| formula | symmetry | system | method | remark | result | expt. |
|---|---|---|---|---|---|---|
| Mg3In | P63/mmc | on the lattice of Ti3In | DFT (r2SCAN) | - | density of states within about 0.2 eV of the Fermi level 0.385 states/eV per atom | - |
| Sr2Zn4AlInSi2 | C2 | - | hybrid DFT (HSE06) | - | density of states within about 0.2 eV of the Fermi level 0.186 states/eV per atom | - |
| Cu1 Hf1 Zr1 | P4/mmm, No. 123 | - | HSE12+SOC | doubtful: the average over energy may be far from the value at the Fermi level itself, and can even change the other way | density of states within about 0.2 eV of the Fermi level 0.347 states/eV per atom | - |
| Ag1 Au2 In2 | P-3m1, No. 164 | - | revTPSS | - | density of states within about 0.2 eV of the Fermi level 0.267 states/eV per atom | - |
| rhombohedral LaCuO3 | - | - | AM05+U | - | density of states within about 0.2 eV of the Fermi level 0.305 states/eV per atom | - |
| Cu1 In4 Ir1 Sr2 | Amm2, No. 38 | - | DFT (r2SCAN) | - | density of states within about 0.2 eV of the Fermi level 0.442 states/eV per atom | - |
| Ge3 Si4 Sn3 | R3m, No. 160 | - | DFT (PBEsol) | - | density of states within about 0.2 eV of the Fermi level 0.080 states/eV per atom | - |
| Ti | Ibam, No. 72 | - | MS-PBEl | - | density of states within about 0.2 eV of the Fermi level 1.050 states/eV per atom | - |
| Te1 Zr3 | P4/mmm, No. 123 | - | DFT (PBEsol) | - | density of states within about 0.2 eV of the Fermi level 1.362 states/eV per atom; Drude plasma energy (mean over directions) 5.838 eV; Drude plasma energy (in the basal plane) 6.187 eV; Drude plasma energy (along c) 5.071 eV; resistivity times mean free path, ρλ (mean over directions) 7.731 10⁻¹⁶ Ω m²; resistivity times mean free path, ρλ (in the basal plane) 7.339 10⁻¹⁶ Ω m² | - |
| Cr1 Ni8 V1 | P4/m, No. 83 | +2.4% biaxial strain parallel to (001) | optB86b-vdW | - | density of states within about 0.2 eV of the Fermi level 1.327 states/eV per atom; energy relative to the unstrained cell 8.863 meV/atom; mean in-plane stress, positive in tension 5.158 GPa | - |
| C3 Ge2 Si5 | I-4m2, No. 119 | +1.6% biaxial strain parallel to (001) | AM05 | - | density of states within about 0.2 eV of the Fermi level 0.145 states/eV per atom | - |
| Al1 B1 Ta2 | P63/mmc, No. 194 | - | HISS+SOC | - | density of states within about 0.2 eV of the Fermi level 0.195 states/eV per atom | - |
| As1 C2 Hf4 Sb1 | P-6m2, No. 187 | - | hybrid DFT (HSE06) | - | density of states within about 0.2 eV of the Fermi level 0.428 states/eV per atom | - |
| Al2 Co1 Y1 | Cmcm, No. 63 | +1.5% strain applied along the [100] axis | DFT (r2SCAN) | - | density of states within about 0.2 eV of the Fermi level 0.728 states/eV per atom; energy relative to the unstrained cell 1.589 meV/atom; uniaxial stress, positive in tension 1.843 GPa | - |
| Ge1 Sn1 | R-3m, No. 166 | - | DFT (LDA) | - | density of states within about 0.2 eV of the Fermi level 0.182 states/eV per atom; mean Fermi velocity 5.369 10⁵ m/s | - |
| Mo7 Rh1 | P4/mmm, No. 123 | - | mBEEF | - | density of states within about 0.2 eV of the Fermi level 1.025 states/eV per atom | - |
| Ti2P | P-62m | - | DFT (r2SCAN) | - | density of states within about 0.2 eV of the Fermi level 1.010 states/eV per atom | - |
| Ge2 Nb2 Ti1 Y1 | P4mm, No. 99 | constrained to the YScNb2Ge2 lattice | optB86b-vdW | - | density of states within about 0.2 eV of the Fermi level 0.883 states/eV per atom | - |
| Pt3 Sr1 Zn2 | P6/mmm, No. 191 | - | HISS | - | density of states within about 0.2 eV of the Fermi level 0.372 states/eV per atom | - |
| As1 In4 N3 | Pmm2, No. 25 | - | r²SCAN+SOC | - | density of states within about 0.2 eV of the Fermi level 0.086 states/eV per atom | - |
| Al3 Ge2 Mg3 Zn1 | P-62m, No. 189 | - | DFT (PBEsol) | - | density of states within about 0.2 eV of the Fermi level 0.273 states/eV per atom | - |
| Al3 Ir1 Pt2 | Cmmm, No. 65 | constrained to the IrCu2Al3 lattice | hybrid DFT (HSE06) | - | density of states within about 0.2 eV of the Fermi level 0.332 states/eV per atom | - |
| Cu4 Fe1 S4 | I-42m, No. 121 | P = 3 GPa | hybrid DFT (HSE06) | - | density of states within about 0.2 eV of the Fermi level 0.243 states/eV per atom; spin polarisation near the Fermi level 95.00 %; largest spin moment on one atom 3.561 μB | - |
| D019 Fe3Sn | - | -2.4% biaxial strain parallel to (0001) | r²SCAN+SOC | - | density of states within about 0.2 eV of the Fermi level 0.515 states/eV per atom; largest spin moment on one atom 2.700 μB; largest orbital moment on one atom, in size 0.059 μB | unstrained Fe3Sn (P63/mmc): ordered moment = 2.2 μB (for Fe, saturation magnetisation) |
| TaPtSi | P63mc | - | DFT (r2SCAN) | - | density of states within about 0.2 eV of the Fermi level 0.584 states/eV per atom; Drude plasma energy (mean over directions) 3.579 eV; Drude plasma energy (in the basal plane) 3.633 eV; Drude plasma energy (along c) 3.470 eV; resistivity times mean free path, ρλ (mean over directions) 13.83 10⁻¹⁶ Ω m²; resistivity times mean free path, ρλ (in the basal plane) 13.24 10⁻¹⁶ Ω m² | - |
| Al2 Y1 Zn2 | I4/mmm, No. 139 | - | LDA+SOC | - | density of states within about 0.2 eV of the Fermi level 0.267 states/eV per atom | - |
| Mn1 Pb1 Pd2 | Fm-3m, No. 225 | - | TM | - | density of states within about 0.2 eV of the Fermi level 0.451 states/eV per atom; mean Fermi velocity 6.777 10⁵ m/s; spin polarisation near the Fermi level -7.96 %; largest spin moment on one atom 3.991 μB | - |
| Ag5 Hf1 | P4/mmm, No. 123 | - | PBEsol+SOC | - | density of states within about 0.2 eV of the Fermi level 0.539 states/eV per atom | - |
| Ba1 O2 Ru2 S4 | C2, No. 5 | constrained to the CaRu2S4O2 lattice | DFT (PBEsol) | - | density of states within about 0.2 eV of the Fermi level 0.294 states/eV per atom | - |
| WNi8 | I4/mmm | - | PBEsol+SOC | - | density of states within about 0.2 eV of the Fermi level 1.210 states/eV per atom | - |
| Nb4Ti3Mo2 | P-3m1 | - | LAK | - | density of states within about 0.2 eV of the Fermi level 1.284 states/eV per atom | - |
| Sb1 Sc2 Se1 | P4/mmm, No. 123 | constrained to the Sc2AsSe lattice | DFT (r2SCAN) | - | density of states within about 0.2 eV of the Fermi level 0.385 states/eV per atom; mean Fermi velocity 6.313 10⁵ m/s | - |